K2ThBr6 in P-31m, +2% uniaxial strain along [11-20] | HSE06+D3(BJ) | calculated lowest direct bandgap: 5.563 eV | strain energy: 0.577 meV/atom | uniaxial stress (+ tensile, − compressive): 0.253 GPa
yttrium indium aluminum nitride YIn2AlN4 in Cmmm | LDA | calculated lowest direct bandgap: 0.646 eV
gallium vanadium oxide GaVO4 in Fd-3m | AK13 | calculated lowest direct bandgap: 3.493 eV
indium aluminum gallium nitride InAl3Ga2N6 in Cm, +3% biaxial strain in the (001) plane | HSEsol | calculated lowest direct bandgap: 3.222 eV
potassium tantalum oxide KTaO3 in R-3 | HSE06 | calculated lowest direct bandgap: 6.339 eV [measured: KTaO3 (Pm-3m): smallest direct gap 4.35 eV (single crystal, spectroscopic ellipsometry)]
ZnPbP2 in I-42d | HSE06 | calculated lowest direct bandgap: 0.556 eV
In2BP3 in I-4m2 | HSE06@PBE | calculated lowest direct bandgap: 1.056 eV
Mg6SO3Se2 in P1, +1% biaxial strain in the (100) plane | HSE06 | calculated lowest direct bandgap: 2.743 eV
In4Ga3P3As4 in R3m | HSE06 | calculated lowest direct bandgap: 0.659 eV
magnesium cadmium zinc selenide Mg2CdZn2Se5 in I-4m2, on the lattice of Mg2CdZn2S5 | PBEsol | calculated lowest direct bandgap: 1.982 eV
gold cadmium aluminum selenide AuCd2AlSe4 in I-42m | MN15 | calculated lowest direct bandgap: 2.547 eV
RaAuSeF in P4/nmm, -1.5% biaxial strain in the (110) plane, other dimensions held | PBEsol | calculated lowest direct bandgap: 0.242 eV